First-principles data

Within r²SCAN, LuNiC₂ [P4/nmm, no. 129] is found to have an incompressibility of 192 GPa.
Within SOGGA, ordered Li₂Si₀.₅Ge₀.₅S₃ [Cm, no. 8] ((001) in-plane biaxial strain of -1.5%) is found to have an elastic strain energy of 2.107 meV atom⁻¹ and a ⟨σ∥⟩ (tension positive) of -1.076 GPa.
VNi₇ [Fm3̄m, no. 225] was studied in LDA (remark: doubtful), where its enthalpy of formation equals -0.10 eV per atom.
common salt [R3m, no. 160] ((112̄0) in-plane biaxial strain of +3%) was studied in PBEsol+D3 (remark: doubtful), where its hole eff. mass (directional harmonic avg.) equals 2.634 m_e.
Within GGA-PBEsol, Hf₂Pt₃Ni₃ [Pmmm, no. 47] is found to have an enthalpy of formation of -0.85 eV per atom.
Within GGA-PBEsol, PdCoSi₄ [R3̄m, no. 166] is found to have an electronic density of states near the Fermi level (within about 0.4 eV) of 0.231 states/eV per atom.
In experiments on Mg2Sn (Fm-3m), the volume is 25.73 Å³/atom (diffraction). Within GGA-PBEsol, cubic dimagnesium stannide is found to have an average volume per atom of 25.5 Å^3/atom.
TaTiAl₁₀ [R3̄, no. 148] (under biaxial strain of -1.5% in the (112̄0) plane, other dimensions fixed) was studied in LDA, where its computed Eg equals 0.00 eV.
Within r²SCAN, Ta₂Ru₅ [R3̄m, no. 166] is found to have an average volume per atom of 14.8 Å^3/atom.
Within GGA-PBEsol, SrV₂O₄ [Cmcm, no. 63] (remark: doubtful) is found to have a maximum local spin moment of 1.429 μ_B.
Within MS-PBEl, SrLaPt₂P₂ [P3̄m1, no. 164] ((0001) in-plane biaxial strain of -1%) is found to have an average volume per atom of 21.4 Å^3/atom.
Within r²SCAN, La₄Pd₃Rh [P1̄, no. 2] ((001) in-plane biaxial strain of +1%) is found to have a longest La–neighbour distance in the first coordination sphere of 3.296 Å and an out-of-plane strain normal to (001) of -1.261 %.
Within SevenNet-l3i5 (machine-learned potential), IrTi₇ [I4/mmm, no. 139] (remark: doubtful: it relaxed to a cell whose proportions differ from the given one's by over 8%; without LO-TO splitting) is found to have an ω_max(Γ) of 188 cm⁻¹.
Na₂PbGe₂Te₄ [C2/m, no. 12] was studied in r²SCAN, where its average volume per atom equals 30.1 Å^3/atom.
Within r²SCAN, ordered Al₀.₅Ga₀.₅NbO₄ [Cm, no. 8] (uniaxial strain ∥ [001]: +1%) is found to have an average volume per atom of 12.2 Å^3/atom.
Tl2Se [P-3m1] was studied in GGA-PBEsol, where its electronic density of states near the Fermi level (within about 0.2 eV) equals 0.077 states/eV per atom, its GH equals 10.32 GPa, its Hill Young's modulus EH equals 26.78 GPa, its C11 equals 43.01 GPa, its C12 equals 12.20 GPa and its C13 equals 19.09 GPa.
perovskite potassium metatantalate ([110]–[001] shear strain: +2.25%) was studied in LDA, where its elastic strain energy equals 1.980 meV atom⁻¹ and its tangential stress equals 2.305 GPa.
CrGaB₂O₆ [R3̄, no. 148] (up-up-down spin configuration) was studied in LDA, where its maximum local spin moment equals 2.665 μ_B and its ΔE relative to the FM-initialised state equals 0.281 meV per Cr atom.
Within GGA-PBEsol, H₃GaNF₃ [Aem2, no. 39] ((010) in-plane biaxial strain of +1.5%) is found to have a me* of 0.54 m_e.
CuBiSb [I4mm, no. 107] was studied in TASK (remark: doubtful), where its electronic density of states near the Fermi level (within about 0.2 eV) equals 0.334 states/eV per atom and its avg. Fermi velocity vF equals 12.34 10⁵ m/s.
TiTa₂W₅ [Pm, no. 6] was studied in MACE-MPA-0 (machine-learned potential), where its enthalpy of formation equals -0.07 eV per atom.
C4H6O2Se2 [P-1] was studied in r²SCAN0, where its computed Eg equals 3.73 eV.
Within HSE, AuZnAs [P4/nmm] is found to have a computed Eg of 0.00 eV.
Zr₆RuIn₂ [P6̄2m, no. 189] was studied in SevenNet-l3i5 (machine-learned potential), where its GH equals 12.14 GPa, its Hill Young's modulus EH equals 34.88 GPa, its C11 equals 107.1 GPa, its C12 equals 94.66 GPa, its C13 equals 83.03 GPa and its C33 equals 101.0 GPa.